DFT results

r2SCAN+U gives La2Ni2O5 (No. 123) a maximum on-site magnetic moment of 1.57 μB, a μ_0M_s of 0.00 T and an energetic preference for ferromagnetism over the lowest-lying alternative ordering of -58 meV per magnetic atom.

r2SCAN gives BaGd2F8 (No. 12) (remark: the magnetic order is undecided) a maximum on-site magnetic moment of 6.87 μB, a μ_0M_s of 0.00 T and an energetic preference for ferromagnetism over the lowest-lying alternative ordering of 0.0 meV per magnetic atom.

PBE predicts that GdPtSb (No. 189) has a maximum on-site magnetic moment of 6.93 μB, a μ_0M_s of 1.19 T, an absolute DOS spin polarization at EF of 19 % and an energetic preference for ferromagnetism over the lowest-lying alternative ordering of 0.0 meV per magnetic atom.

r2SCAN+U gives Ni8O9 (P-1) (remark: the magnetic order is undecided) a maximum on-site magnetic moment of 1.67 μB, a μ_0M_s of 0.44 T, an absolute DOS spin polarization at EF of 100 % and an energetic preference for ferromagnetism over the lowest-lying alternative ordering of -10.9 meV per magnetic atom.

r2SCAN gives LiFe6Ge6 (No. 191) a maximum on-site magnetic moment of 2.41 μB, a μ_0M_s of 0.00 T, an absolute DOS spin polarization at EF of 0.0 % and an energetic preference for ferromagnetism over the lowest-lying alternative ordering of -34 meV per magnetic atom.

r2SCAN gives KGd2CuS4 (Cmcm) a maximum on-site magnetic moment of 6.95 μB, a μ_0M_s of 0.00 T and an energetic preference for ferromagnetism over the lowest-lying alternative ordering of -4 meV per magnetic atom.

r2SCAN gives Cs5MnO4 (No. 2) a maximum on-site magnetic moment of 2.99 μB, a μ_0M_s of 0.00 T and an energetic preference for ferromagnetism over the lowest-lying alternative ordering of -23 meV per magnetic atom.

r2SCAN+U gives Sr3YFe4O12 (No. 38) a maximum on-site magnetic moment of 3.76 μB, a μ_0M_s of 0.35 T, an absolute DOS spin polarization at EF of 38 % and an energetic preference for ferromagnetism over the lowest-lying alternative ordering of -18 meV per magnetic atom.

r2SCAN predicts that K2LaIrO6 (No. 225) has a maximum on-site magnetic moment of 0.76 μB, a μ_0M_s of 0.15 T, an absolute DOS spin polarization at EF of 96 % and an energetic preference for ferromagnetism over the lowest-lying alternative ordering of 4 meV per magnetic atom.

PBE predicts that PdZrF6 (No. 148) has a maximum on-site magnetic moment of 1.40 μB, a μ_0M_s of 0.00 T and an energetic preference for ferromagnetism over the lowest-lying alternative ordering of -19 meV per magnetic atom.

r2SCAN gives ScMnSi (Pnma) a maximum on-site magnetic moment of 3.36 μB, a μ_0M_s of 0.00 T, an absolute DOS spin polarization at EF of 0.0 % and an energetic preference for ferromagnetism over the lowest-lying alternative ordering of -123 meV per magnetic atom.

r2SCAN+U gives Li3FeNbO5 (P1) a maximum on-site magnetic moment of 3.45 μB, a μ_0M_s of 0.00 T and an energetic preference for ferromagnetism over the lowest-lying alternative ordering of -20 meV per magnetic atom.

PBE predicts that Na4CoO4 (No. 2) has a maximum on-site magnetic moment of 2.80 μB, a μ_0M_s of 0.00 T and an energetic preference for ferromagnetism over the lowest-lying alternative ordering of -22 meV per magnetic atom.

r2SCAN predicts that Fe2CoAs3 (No. 36) has a maximum on-site magnetic moment of 2.43 μB, a μ_0M_s of 0.00 T, an absolute DOS spin polarization at EF of 0.0 % and an energetic preference for ferromagnetism over the lowest-lying alternative ordering of -22 meV per magnetic atom.

r2SCAN gives Cu3Ge4TcO12 (No. 148) a maximum on-site magnetic moment of 1.58 μB, a μ_0M_s of 0.00 T and an energetic preference for ferromagnetism over the lowest-lying alternative ordering of -76.5 meV per magnetic atom.

r2SCAN gives Zr2Fe3Co (No. 166) a maximum on-site magnetic moment of 2.59 μB, a μ_0M_s of 0.92 T, an absolute DOS spin polarization at EF of 7 % and an energetic preference for ferromagnetism over the lowest-lying alternative ordering of 63 meV per magnetic atom.

r2SCAN+U gives dibarium ferrite (No. 11) a maximum on-site magnetic moment of 3.65 μB, a μ_0M_s of 0.00 T and an energetic preference for ferromagnetism over the lowest-lying alternative ordering of -239 meV per magnetic atom. When BaFeO2.5 (monoclinic vacancy-ordered perovskite, P21/c) is measured, the ordered moment is 4.2 μB (for Fe, 300 K, neutron powder diffraction).

r2SCAN predicts that U2Mo3Ge4 (No. 14) has a maximum on-site magnetic moment of 2.15 μB, a μ_0M_s of 0.32 T, an absolute DOS spin polarization at EF of 20 % and an energetic preference for ferromagnetism over the lowest-lying alternative ordering of 7 meV per magnetic atom.

PBE gives Mn3CoSi (P213) a maximum on-site magnetic moment of 2.28 μB, a μ_0M_s of 0.00 T, an absolute DOS spin polarization at EF of 0.0 % and an energetic preference for ferromagnetism over the lowest-lying alternative ordering of -67 meV per magnetic atom.

r2SCAN gives Gd3HgN (No. 221) a maximum on-site magnetic moment of 7.02 μB, a μ_0M_s of 0.00 T, an absolute DOS spin polarization at EF of 0.0 % and an energetic preference for ferromagnetism over the lowest-lying alternative ordering of -2.9 meV per magnetic atom.

r2SCAN gives Fe5TiS8 (No. 166) a maximum on-site magnetic moment of 3.30 μB, a μ_0M_s of 0.11 T, an absolute DOS spin polarization at EF of 40 % and an energetic preference for ferromagnetism over the lowest-lying alternative ordering of -296 meV per magnetic atom.

r2SCAN gives Cr4MnGaSi2 (I4/mcm) a maximum on-site magnetic moment of 2.69 μB, a μ_0M_s of 0.30 T, an absolute DOS spin polarization at EF of 19 % and an energetic preference for ferromagnetism over the lowest-lying alternative ordering of -167 meV per magnetic atom.

PBE predicts that Rb2Mn3Se4 (No. 72) has a maximum on-site magnetic moment of 3.94 μB, a μ_0M_s of 0.00 T and an energetic preference for ferromagnetism over the lowest-lying alternative ordering of -403 meV per magnetic atom.

r2SCAN predicts that Sr2LaFe3O9 (P-3m1) has a maximum on-site magnetic moment of 3.53 μB, a μ_0M_s of 0.00 T and an energetic preference for ferromagnetism over the lowest-lying alternative ordering of -38 meV per magnetic atom. In experiments on Sr2LaFe3O9 (P-3c1), the ordered moment is 2.53 μB (for Fe, 5 K, neutron powder diffraction).

r2SCAN+U predicts that CsMnF4 (Pbam) has a maximum on-site magnetic moment of 3.29 μB. In the lab, CsMnF4 (phase not stated) shows an ordered moment of 4.04 μB (for Mn, 2.2 K, neutron powder diffraction).

r2SCAN+U predicts that Li3V2O5 (No. 2) has a maximum on-site magnetic moment of 1.40 μB, a μ_0M_s of 0.00 T and an energetic preference for ferromagnetism over the lowest-lying alternative ordering of -20 meV per magnetic atom.

r2SCAN+rVV10 gives AgBaGdTe3 (No. 63) (remark: the magnetic order is undecided) a maximum on-site magnetic moment of 7.02 μB, a μ_0M_s of 0.00 T and an energetic preference for ferromagnetism over the lowest-lying alternative ordering of 0.0 meV per magnetic atom.

r2SCAN gives GdFe3B2 (No. 191) a maximum on-site magnetic moment of 7.31 μB, a μ_0M_s of 0.35 T, an absolute DOS spin polarization at EF of 55 % and an energetic preference for ferromagnetism over the lowest-lying alternative ordering of -104 meV per magnetic atom.

r2SCAN gives Ba2CrRuO6 (No. 186) a maximum on-site magnetic moment of 2.11 μB, a μ_0M_s of 0.00 T and an energetic preference for ferromagnetism over the lowest-lying alternative ordering of -339 meV per magnetic atom.

r2SCAN predicts that Mn4FeCl10 (Pnnm) has a maximum on-site magnetic moment of 4.41 μB, a μ_0M_s of 0.00 T and an energetic preference for ferromagnetism over the lowest-lying alternative ordering of -56 meV per magnetic atom.

r2SCAN+U predicts that manganese metavanadate (No. 14) has a maximum on-site magnetic moment of 3.91 μB, a μ_0M_s of 0.62 T and an energetic preference for ferromagnetism over the lowest-lying alternative ordering of 24 meV per magnetic atom.

r2SCAN gives LiCeMgAu (P4/nmm) a maximum on-site magnetic moment of 1.02 μB and an absolute DOS spin polarization at EF of 0.0 %.